In2AlGaSbAs3 (#8) / HSE06 hybrid DFT / volume per atom: 27.1 Å³/atom
4H-silicon carbide, +2.4% uniaxial strain parallel to [11-20] / r2SCAN meta-GGA / volume per atom: 10.5 Å³/atom; vs experiment: unstrained SiC (27-layer polytype, R3m): volume = 10.34 Å³/atom (diffraction)
LiYCl4 (#12), -1% uniaxial strain parallel to [010] / PET-OMat-S+D3(BJ) (machine-learned potential) / volume per atom: 24.5 Å³/atom
boron nitride (BN) (#216) / GGA-PBEsol / volume per atom: 5.9 Å³/atom; vs experiment: volume = 5.91 Å³/atom (diffraction)
chalcopyrite copper gallium sulfide, -0.75% biaxial strain parallel to (001) / HSE06 hybrid DFT / volume per atom: 18.8 Å³/atom; vs experiment: unstrained CuGaS2 (I-42d): volume = 18.72 Å³/atom (diffraction)
Nb2AsP (#44) / HSE06 hybrid DFT / volume per atom: 16.4 Å³/atom
CsCu2F3 (#71) / r2SCAN meta-GGA / volume per atom: 16.8 Å³/atom
GeSb4Se7 (#164) / DFT-LDA / volume per atom: 24.5 Å³/atom
CaLa2Zn3 (#123) / AM05 / volume per atom: 24.8 Å³/atom
HfTiSi2C4 (#156) / PET-MAD-S 1.6+D3(BJ) (machine-learned potential) / volume per atom: 12.3 Å³/atom
RuCoAl2 (#225) / optB88-vdW / volume per atom: 12.7 Å³/atom
PtZr2S3Te3 (#8) / HSE06+D3(BJ) / volume per atom: 22.9 Å³/atom